formula; space group; experiment; method; volume [Å3/atom]
triclinic WBa3O6; P-1; -; r²SCAN+U; 16.6
tetragonal SnMgP2; P41212; -; DFT-r2SCAN; 26.2
Ge2Si2IBr; P2/m; -; rev-vdW-DF2; 27.3
triclinic CsW2NO2F14; P-1; -; r²SCAN+rVV10; 14.3
Rb2Si2O5; C2/c; -; DFT-PBEsol; 16.9
trigonal Ga3SiAsTeSe2; P3m1; -; vdW-DF3-opt2; 25.6
orthorhombic In2BiSe4; Imma; -; r²SCAN+rVV10; 29.2
triclinic CaK4P14; P1; -; DFT-r2SCAN; 29.7
cubic Zn13Ba; Fm-3c; -; DFT-r2SCAN; 16.2
monoclinic V3Tl2O7; Cm; -; r²SCAN+U; 18.9
CaGa2O4; Fd-3m; CaGa2O4 (P21/c): volume 13.29 Å³/atom (diffraction); DFT-r2SCAN; 11.7
Na2MgSn; P63/mmc; volume 27.85 Å³/atom (293 K, diffraction); HSE06+D3; 25.5
triclinic Sc3Gd5O12; P-1; -; DFT-r2SCAN; 13.1
monoclinic OF8S; P21; -; r²SCAN+rVV10; 13.0
tetragonal Li6GeSbSe2; I4/mmm; -; vdW-DF3-opt2; 18.4
monoclinic V2CaO6; C2/m; -; DFT-r2SCAN; 13.4